DFT results

formula	symmetry	expt.	functional	remark	result
CsAgF6	R-3	-	DFT (r2SCAN)	-	energy of formation -1.53 eV/atom
Rb2LiAlF6	P63mc	-	hybrid DFT (HSE06)	-	calculated least direct gap 9.94 eV
SrZrF6	Cmme	-	PBE0	-	net moment 0.00 μB/atom
CoFeO2(OH)2	Pm	-	r2SCAN+rVV10	-	energy of formation -1.33 eV/atom
NaFeO2	I-42d	NaFeO2 (R-3m): saturation moment per atom = 1.25 μB (in a saturating field, pulsed-field magnetization to 25 T)	PBE+U	-	net moment 0.00 μB/atom
Tc3O8	Cmmm	-	DFT (r2SCAN)	-	density 4.97 g/cm³; cohesive energy 5.26 eV/atom; states at Fermi level 0.279 per eV per atom
CsNaCdTe2	Cmme	-	HSEsol	-	volume 36.6 Å³/atom
Li5NdCu2	Cmcm	-	DFT (r2SCAN)	4f moments left out	net moment 0.00 μB/atom